Simulation summary

F5OPbV in I4 by PBE -> density 3.82 g/cm³, cohesive energy 4.73 eV/atom
delafossite CuFeO2 in R-3m by r2SCAN+rVV10 -> theoretical band gap 0.63 eV [measured: band gap = 1.5 eV (p-type)]
CeMn2Ni3 in Cmmm by r2SCAN -> magnetic moment 1.21 μB/atom
Au5K in P6/mmm by r2SCAN -> density 13.25 g/cm³, cohesive energy 3.24 eV/atom, states at Fermi level 0.22 per eV per atom
MnPdTi in P4/nmm by r2SCAN -> magnetic moment 0.00 μB/atom
Zn2AlCr3Te8 in R-3m by r2SCAN with spin-orbit coupling in second variation -> orbital moment of the most magnetic atom in r2SCAN 0.016 μB
Cs4CaMg3F12 in R-3m by r2SCAN -> volume 16.8 Å³/atom [measured: volume = 16.65 Å³/atom (293 K, diffraction)]
B2CoNb2 in P4/mbm by r2SCAN -> volume 11.3 Å³/atom
KNaSi8 in P3m1 by r2SCAN+rVV10 -> shear modulus 16 GPa, Young's modulus 42 GPa
CrO5SiTi in C2/c by r2SCAN+U -> largest altermagnetic splitting 0.51 eV, mean altermagnetic splitting 0.175 eV
COsRe2 in P-6m2 by r2SCAN -> density 19.61 g/cm³, energy above competing phases 34 meV/atom, cohesive energy 7.75 eV/atom, states at Fermi level 0.38 per eV per atom
Co2NbPt in I4/mmm by r2SCAN -> volume 13.9 Å³/atom